First-principles data

RuCo4Cu9 (space group P-6m2, No. 187)
functional: MACE-MPA-0 (machine-learned potential)
bulk modulus: 158 GPa

Mg4Co3IrSn4 (space group I-42m, No. 121)
functional: MACE-MPA-0 (machine-learned potential)
bulk modulus: 74 GPa

In2Pd4SnSbBi2 (space group Cm, No. 8)
functional: PET-OMat-S (machine-learned potential)
bulk modulus: 79 GPa

Pd5PtPb14 (space group I4mm, No. 107)
functional: PET-OMAD-S (machine-learned potential)
bulk modulus: 66 GPa

AgGa2AsSeS (space group C2221, No. 20)
functional: r2SCAN
bulk modulus: 65 GPa

TaNb2C2 (space group R-3m, No. 166)
functional: PET-OMat-S (machine-learned potential)
bulk modulus: 243 GPa

Sr2Sc2O5 (space group C2/m)
functional: PBEsol
bulk modulus: 86 GPa

CuAuAl2Se4 (space group I-4, No. 82)
functional: HSE06
bulk modulus: 66 GPa

Al2Se2Te (space group Immm, No. 71)
functional: PBEsol
bulk modulus: 51 GPa

ordered Zr1.5Ti0.5CoGe (space group Pm, No. 6)
functional: PET-OMat-S (machine-learned potential)
bulk modulus: 134 GPa

Ca3GeN3 (space group R-3, No. 148)
functional: PBEsol
bulk modulus: 81 GPa

GaAl2As3 (space group Pm)
functional: GFN1-xTB (tight binding)
bulk modulus: 63 GPa

VPt2Pd6 (space group Fmmm, No. 69)
functional: PBEsol
bulk modulus: 228 GPa

LaLu3Te2SeS (space group Pm)
functional: r2SCAN
bulk modulus: 74 GPa

rock-salt SrS (space group Fm-3m)
functional: PET-MAD-S 1.6 (machine-learned potential)
bulk modulus: 53 GPa
experiment: bulk modulus = 58 GPa

Sc8Pd4AgHgIn2 (space group P2/m)
functional: SevenNet-l3i5 (machine-learned potential)
bulk modulus: 83 GPa

Cd2Hg4S3Se3 (space group Cm, No. 8)
functional: PET-OMAD-S (machine-learned potential)
bulk modulus: 54 GPa

Ge2S3Se (space group Cm)
functional: PET-OMat-S+D3(BJ) (machine-learned potential)
bulk modulus: 16 GPa

In2Ga3Al2N7 (space group Cm)
functional: MACE-MPA-0 (machine-learned potential)
bulk modulus: 152 GPa

La3Ga6SiGe5 (space group R3)
functional: PET-OMat-S (machine-learned potential)
bulk modulus: 60 GPa

BaTaSbO6 (space group P312, No. 149)
functional: HSE06
bulk modulus: 95 GPa

ScHf4N4 (space group I4/m, No. 87)
functional: PBEsol
bulk modulus: 223 GPa

ordered Sr0.5Ca1.5CuSb (space group P-4m2, No. 115)
functional: SevenNet-l3i5+D3(BJ) (machine-learned potential)
bulk modulus: 47 GPa

Ti2CoIrAs2 (space group P-4m2, No. 115)
functional: PBEsol
bulk modulus: 182 GPa

ordered Fe2CoSn0.5Si0.5 (space group P-4m2, No. 115)
functional: PET-OMat-S (machine-learned potential)
bulk modulus: 191 GPa

ordered Cs0.5Rb1.5PdSe2 (space group Cm, No. 8)
functional: r2SCAN
bulk modulus: 29 GPa

In2ZnN (space group Cmcm, No. 63)
functional: PET-MAD-S 1.6 (machine-learned potential)
bulk modulus: 81 GPa

FePd3 (space group I4/mmm, No. 139)
functional: PBEsol
bulk modulus: 199 GPa
experiment: FePd3 (atomically ordered cubic (Cu3Au type), Pm-3m): bulk modulus = 188 GPa (single crystal, high-pressure single-crystal neutron diffraction)

ordered Sr0.5Ca0.5Te2 (space group P4/nbm, No. 125)
functional: vdW-DF2
bulk modulus: 32 GPa

MgAg2I4 (space group I-42m, No. 121)
functional: HSE06
bulk modulus: 11 GPa

Fe10Co12AlIn (space group C2/m)
functional: PET-OMat-S (machine-learned potential)
bulk modulus: 179 GPa

PbBi2Po4 (space group R-3m)
functional: rVV10
bulk modulus: 37 GPa